First-principles data

SrMg2P2 (P-3m1), on the lattice of SrMg2As2 by HSE06@PBE → calculated electronic band gap 2.24 eV
tetragonal MoSi2, +1.5% (110) biaxial strain, out-of-plane dimension fixed by MACE-MPA-0 (machine-learned potential) → ΔE vs. the undeformed cell 11.27 meV per atom, average in-plane stress (σ_xx + σ_yy)/2 (tensile > 0) 8.520 GPa
ordered MoSe0.5S1.5, isolated sheet, uniaxial strain ε_xx = +0.8%, x ∥ shortest lattice vector by GFN1-xTB (tight binding) → electron effective mass m* 0.54 mₑ
KFeF3 (I4/mcm) by MACE-MPA-0 (machine-learned potential) → volume 15.0 Å³ per atom [observed: KFeF3 (Pm-3m): volume = 13.98 Å³/atom (diffraction)]
VN (I4/mmm, tetragonal) by HSEsol → magnetic moment per atom 0.00 μ_B/atom
CdS (P63mc) by Stillinger-Weber (force field) → elastic stiffness coefficient c44 39.03 GPa, Poisson's ratio ν_H in the Hill approximation 0.222, longitudinal wave velocity of the polycrystalline aggregate 4.914 km s⁻¹, polycrystalline shear wave velocity 2.938 km s⁻¹, Debye temperature Θ_D from the average sound velocity 331.8 K [observed: CdS (hexagonal, P63mc): Poisson's ratio = 0.38 (polycrystal, 293 K); CdS (hexagonal, class 6mm, P63mc): transverse speed of sound = 1800 m/s (piezoelectrically stiffened shear mode v4D); CdS (hexagonal, point group 6mm, P63mc): longitudinal speed of sound = 4500 m/s (single crystal, extensional mode); CdS (wurtzite, P63mc): Debye temperature = 220 K]
PbSi7C8 (P3m1), at 4 GPa by LDA → volume change -1.855 %
Co3Ag3Ga2 (Pmmm, orthorhombic) by MACE-MPA-0 (machine-learned potential) → volume 14.7 Å³ per atom